InAs, B_In defect, 6.25% B doping by r2SCANh => computed largest spacing between adjacent energy levels near the Fermi level 0.597 eV, computed energy separation between the highest filled and lowest empty states 0.597 eV [experiment: undoped InAs (F-43m): band gap = 0.35 eV (bulk)]
CuH3NCl [I213, No. 199], V_Cl^× defect, 48 atoms per supercell by PBEsol+D3(BJ) => computed largest spacing between adjacent energy levels near the Fermi level 0.851 eV, computed energy separation between the highest filled and lowest empty states 0.264 eV
KBPO4F [Cc, No. 9] by GGA-PBEsol => computed largest spacing between adjacent energy levels near the Fermi level 6.269 eV, computed energy separation between the highest filled and lowest empty states 6.269 eV
MgO2 [Pa-3, No. 205], P_Mg defect, 1/8 substitution by DD-RSH-CAM (remark: doubtful) => computed largest spacing between adjacent energy levels near the Fermi level 3.796 eV, computed energy separation between the highest filled and lowest empty states 3.796 eV [experiment: MgO2 (Pa-3): optical gap = 4.41 eV (nanostructure, UV-Vis absorption)]